Computed values

Formula & Space group & System & Theory & Remark & Result & lab value \\
\hline
zirconium(III) nitride (ZrN) & P6$_{3}$/mmc & - & rev-vdW-DF2 & - & lowest zone-centre optic mode frequency (negative when imaginary) 176.0 cm^-1 & - \\
wurtzite indium mononitride & - & - & DFT (LDA) & doubtful & Voigt–Reuss–Hill shear modulus 51.45 GPa; E$_{Hill}$ 136.9 GPa; stiffness matrix element C11 211.7 GPa; stiffness matrix element C12 108.3 GPa; stiffness matrix element C13 89.56 GPa; stiffness matrix element C33 213.7 GPa & C12 104 GPa (298 K); InN (P63mc): C11 225 GPa (film, grazing-incidence inelastic x-ray scattering), C13 108 GPa (film, grazing-incidence inelastic x-ray scattering), C33 265 GPa (film, grazing-incidence inelastic x-ray scattering) \\
Co$_{8}$MoNb$_{2}$Ta & R3m & - & DFT-PBE & - & density of electronic states g(E) within roughly 0.4 eV on either side of the Fermi level 1.471 states/eV per atom; largest local magnetic moment (spin contribution) 0.004 μB & - \\
PbSi5Ge4C2 & Cm & +1.5% biaxial strain in the (001) plane & PBEsol+D3(BJ) & - & density of electronic states g(E) within roughly 0.4 eV on either side of the Fermi level 0.127 states/eV per atom & - \\
Pb$_{3}$Si$_{5}$ & C222 & - & DFT-r2SCAN & - & calculated density 7.128 g cm⁻³; nearest-neighbor distance averaged over all atoms 2.631 Å; lattice constant a 3.159 Å; unit-cell parameter b 6.669 Å; lattice parameter c 16.85 Å; mean radius of the first coordination shell around the silicon site 2.422 Å & - \\
Mg5Se2Te3 & R3m & - & DFT-r2SCAN & - & calculated band-gap energy 2.42 eV & - \\
ZnCdMg$_{2}$O$_{4}$ & P4/mmm & - & MACE-MPA-0 (machine-learned potential) & - & stiffness matrix element C44 77.57 GPa; polycrystalline Poisson's ratio ν (Hill average) 0.296; longitudinal sound speed in the polycrystalline material 6.590 km/s; polycrystalline transverse sound velocity 3.545 km/s; Debye temperature from elastic constants 529.4 K & - \\
Ti$_{2}$NbSi$_{6}$ & C222 & - & BLYP & - & density of electronic states g(E) within roughly 0.2 eV on either side of the Fermi level 0.315 states/eV per atom & - \\
Ga$_{2}$Sb$_{2}$S$_{3}$Te$_{3}$ & - & freestanding sheet, at the lattice parameters of Sc$_{2}$Sb$_{2}$S$_{3}$Te$_{3}$ & DFT-PBEsol & doubtful & IP 5.00 eV & - \\
Sb$_{2}$SeTe$_{2}$ & R3m & ε$_{biax}$ = +1.6% in the (0001) plane & PET-OMat-S+D3(BJ) (machine-learned potential) & - & energy relative to the unstrained structure 2.819 meV/atom; mean in-plane stress σ$_{∥}$ (positive = tensile) 0.846 GPa & - \\
Ni$_{3}$Co$_{3}$Fe$_{2}$ & Fmmm & uniaxial [010] strain of -4.5% & PET-OMat-S (machine-learned potential) & - & cell volume per atom 10.9 Å³ per atom & - \\
vanadium(II) selenide (VSe) & Cmcm & - & DFT-PBEsol & - & cell volume per atom 16.8 Å³ per atom & VSe (P63/mmc): volume 16.59 Å³/atom (diffraction) \\
magnesium germanium nitride (MgGeN$_{2}$) & R$\bar{3}$m & - & DFT (LDA) & - & hole effective mass m$_{h}$* harmonically averaged over directions 0.692 m_0 & - \\
copper indium selenide (CuInSe$_{2}$) & R3m & ε$_{biax}$ = -2.25% in the (10$\bar{1}$0) plane & PBE+D2 & - & density of electronic states g(E) within roughly 0.2 eV on either side of the Fermi level 0.132 states/eV per atom & - \\
NbTa$_{5}$N$_{3}$ & Cm & (001) in-plane biaxial strain of +2%, no out-of-plane cell relaxation & DFT-r2SCAN & doubtful & energy relative to the unstrained structure 21.77 meV/atom & - \\
dimolybdenum nitride (Mo$_{2}$N) & P6$_{3}$/mmc & - & DFT-PBE & - & formation enthalpy -0.30 eV/atom & Mo2N (I41/amd): formation enthalpy -81.9 kJ/mol (at 298 K, by combustion calorimetry) \\